[BEEF-vdW] L12 Pt3Lu: formation energy from the elements = -1.0 eV atom⁻¹
[BEEF-vdW] L21 GaTiNi2: formation energy from the elements = -0.5 eV atom⁻¹; vs experimental value: formation enthalpy = -170 kJ/mol, or -0.4405 eV/atom (298 K, direct reaction calorimetry)
[rev-vdW-DF2] LuCo3B2 (lutetium cobalt boride) [P6/mmm, #191]: formation energy from the elements = -0.5 eV atom⁻¹
[r2SCAN, corrected for spin-orbit coupling] Hf3Si2 (hafnium silicide) [P4/mbm, #127]: formation energy from the elements = -0.8 eV atom⁻¹
[rVV10] Ga3Pr3Ge2O10S3 [P-62c, #190]: formation energy from the elements = -2.2 eV atom⁻¹
[vdW-DF2] Na2SiO3 [Cmc21]: formation energy from the elements = -2.6 eV atom⁻¹; vs experimental value: formation enthalpy = -363 kcal/mol (298 K)
[r2SCANh] YbB6 (ytterbium boride) [Pm-3m, #221]: formation energy from the elements = -0.5 eV atom⁻¹
[r2SCANh] rhombohedral CsGeBr3 [R3m, #160]: formation energy from the elements = -1.3 eV atom⁻¹
[DFT (r2SCAN)] WCeO4Cl [Pc, #7]: formation energy from the elements = -2.8 eV atom⁻¹
[revPBE] Ni-Nb-Sn compound Ni2NbSn [Fm-3m, #225]: formation energy from the elements = -0.2 eV atom⁻¹
[vdW-DF3-opt2] rock-salt BaS: formation energy from the elements = -2.2 eV atom⁻¹; vs experimental value: formation enthalpy = -110 kcal/mol (298 K)
[LAK] YAuGe (yttrium gold germanide) [P63mc, #186]: formation energy from the elements = -0.8 eV atom⁻¹
[rev-vdW-DF2] CsTbCdSe3 [Cmcm]: formation energy from the elements = -1.4 eV atom⁻¹
[DFT (r2SCAN)] D022 Al3V [I4/mmm, #139]: formation energy from the elements = -0.3 eV atom⁻¹; vs experimental value: formation enthalpy = -111 kJ/mol (at 298 K, by calorimetry)
[DFT-LDA] hexagonal InSc3 [P63/mmc, #194]: formation energy from the elements = -0.3 eV atom⁻¹
[rVV10] NH4Cl [P-43m, #215]: formation energy from the elements = -0.7 eV atom⁻¹; vs experimental value: NH4Cl (solid, Pm-3m): formation enthalpy = -314.4 kJ/mol, or -0.5431 eV/atom (298 K)
[DFT (PBEsol)] Y5Sn3 [P63/mcm]: formation energy from the elements = -0.8 eV atom⁻¹; vs experimental value: formation enthalpy = -582.4 kJ/mol (calorimetry)
[PBE+D3] tetragonal LaC2: formation energy from the elements = -0.2 eV atom⁻¹; vs experimental value: formation enthalpy = -17 kcal/mol (298 K)
[DFT (r2SCAN)] Tl2O3 (thallium oxide) [Ia-3, #206]: formation energy from the elements = -0.8 eV atom⁻¹; vs experimental value: formation enthalpy = -93.3 kcal/mol (298 K)
[r2SCAN+rVV10] ThSi (thorium silicide) [Pnma, #62]: formation energy from the elements = -0.7 eV atom⁻¹; vs experimental value: formation enthalpy = -128 kJ/mol (orthorhombic, 298 K)
[DFT (PBEsol)] tetragonal InTlTe2: formation energy from the elements = -0.3 eV atom⁻¹
[BLYP] RbCuZrS3 (rubidium copper zirconium sulfide) [Cmcm, #63]: formation energy from the elements = -1.3 eV atom⁻¹
[BLYP] Fe5Tb3O12 garnet: formation energy from the elements = -2.3 eV atom⁻¹
[r2SCAN+D4] Gd2O3 [Ia-3]: formation energy from the elements = -3.8 eV atom⁻¹; vs experimental value: formation enthalpy = -433.9 kcal/mol (body-centred cubic, 298.15 K)